Formula & Symmetry & System & experiment & Functional & Remark & Result \\
\hline
Mn3Ni3Sn2 & Pm & -1.2% uniaxial strain along [100] & unstrained Ni1.5Mn1.5Sn (alloy, Fm-3m): saturation moment per atom = 1 μB (3 K, SQUID M(H) extrapolated from 7 T to zero field) & r2SCAN meta-GGA & - & net moment 0.60 μB per atom \\
TaNbAl6 & Cmmm & -0.75% biaxial strain in the (010) plane & - & DFT (PBEsol) & - & longest distance from Al to its first shell of neighbours 2.861 Å; strain normal to the (010) plane 0.279 % \\
Gd₂PdGa₁₀ & I4/mmm, tetragonal & - & - & PBE+U & - & volume 19.6 Å³ per atom \\
Sc2GaAlO6 & Cm & - & - & r2SCAN meta-GGA & - & mean electron mass 0.67 electron masses \\
Sn₂Ge₂SeS & P4mm, tetragonal & - & - & PET-OMAD-S (machine-learned potential) & - & energy of formation -0.05 eV per atom \\
Fe3Co8Pd & P2/m & - & - & EAM (force field) & - & bulk modulus 160 GPa \\
CuCrAsBr & R3m, rhombohedral & - & - & DFT (PBE) & - & net moment 0.75 μB per atom \\
CdZn₃S₄ & P3m1, trigonal & uniaxial [11̄00] strain of -2.4% & - & DFT (PBEsol) & - & volume 20.3 Å³ per atom \\
TaWS₄ & Cm, monoclinic & uniaxial [100] strain of +2.4% & - & PBE+D3(BJ) & - & energy relative to the unstrained cell 1.489 meV/atom; uniaxial stress, positive in tension 1.217 GPa \\
Si2GeO6 & C2 & - & - & r2SCAN meta-GGA & - & volume 12.9 Å³ per atom \\
HfGeO₄ & I4̄m2, tetragonal & in the HfTiO₄ lattice & - & DFT (PBE) & - & mean distance to the nearest neighbour 1.959 Å; mean distance from the Ge site to its 6 nearest neighbours 1.963 Å \\
Ba₂ZnS₃ & Pnma, orthorhombic & -0.5% biaxial strain parallel to (001) & unstrained Ba2ZnS3 (Pnma): band gap = 3.18 eV (powder, optical absorption spectrum) & HSE06@PBE & - & theoretical smallest direct gap 3.003 eV \\
Mg₂Co₃Pt₃C₂ & P4̄m2, tetragonal & - & - & LAK & - & density of states within about 0.2 eV of the Fermi level 0.282 states/eV per atom; spin polarisation near the Fermi level -24.53 %; largest spin moment on one atom 1.883 μB \\
WVSeTe₃ & P3m1, trigonal & in the WMoSeTe₃ lattice & - & rev-vdW-DF2 & - & largest spin moment on one atom 0.796 μB \\
Sr₄Al₂TaNbO₁₂ & I4/mmm, tetragonal & - & - & r²SCAN+rVV10 & doubtful & mean electron mass 0.44 electron masses \\
YSc₃As₄ & R3̄m, rhombohedral & - & - & optB88-vdW & - & density of states within about 0.2 eV of the Fermi level 0.126 states/eV per atom \\
TaNbO₄ & P4̄2₁m, tetragonal & - & - & DFT (PBE) & - & energy of formation -2.56 eV per atom \\
Sr2ScNbO6 & Amm2 & - & - & DFT (PBEsol) & doubtful & hole mass (harmonic mean over directions) 1.450 m_e \\
SC16 GaAs & Pa3̄, cubic & - & GaAs (F-43m): shear modulus = 47 GPa (polycrystal, 298 K), Young's modulus = 117 GPa, Poisson's ratio = 0.25 & GFN1-xTB (tight binding) & - & shear modulus (Hill average) 32.28 GPa; Young's modulus (Hill average) 80.61 GPa; elastic constant C11 98.29 GPa; elastic constant C12 30.95 GPa; elastic constant C44 31.39 GPa; Poisson's ratio (Hill average) 0.248 \\
NbPBr & P6̄m2, hexagonal & - & - & PBE+D3(BJ) & - & energy of formation -0.41 eV per atom \\
Cs3BrI2 & P4/mmm & - & - & DFT-LDA & - & volume 40.9 Å³ per atom \\
CuSnO₂ & - & free-standing 2D crystal & - & DFT (PBE) & doubtful & work function 5.12 eV \\
VCo₄Ni₃Si₄ & Pm, monoclinic & - & - & DFT (PBE) & - & volume 11.1 Å³ per atom \\
CdZn₄O₅ & I4̄m2, tetragonal & - & - & LAK & - & hole mass (harmonic mean over directions) 0.500 m_e \\
β1-ZnPd & - & - & - & DFT (PBE) & doubtful & density 9.915 g/cm³ \\
LaScO₃ & P3m1, trigonal & in the LaYO₃ lattice & unstrained LaScO3 (Pnma): band gap = 6.0 eV (onset of optical conductivity) & HSE06 hybrid DFT & - & theoretical band gap 4.89 eV \\
monoclinic WP₂ & - & under 6 GPa & - & DFT (PBE) & - & density of states within about 0.2 eV of the Fermi level 0.271 states/eV per atom \\
In₄Te₅O & Cm, monoclinic & - & - & SevenNet-l3i5+D3(BJ) (machine-learned potential) & - & lowest optical phonon at the zone centre (negative if imaginary) 25.32 cm⁻¹ \\
rhombohedral LaGaO3 & R-3c & -1.5% biaxial strain in the (0001) plane & unstrained LaGaO3 (orthorhombic perovskite, Pnma): band gap = 4.4 eV & DFT (PBE) & - & theoretical smallest direct gap 4.252 eV \\
Ge₂ZrTiO₆ & P4mm, tetragonal & - & - & r2SCAN meta-GGA & - & mean electron mass 0.44 electron masses \\
GaSc₃AlN₅ & Cm, monoclinic & - & - & HSEsol & - & theoretical smallest direct gap 2.548 eV \\
Hf₄AlN₃ & P6₃/mmc, hexagonal & +0.5% biaxial strain parallel to (0001) & - & DFT (PBEsol) & - & theoretical band gap 0.00 eV \\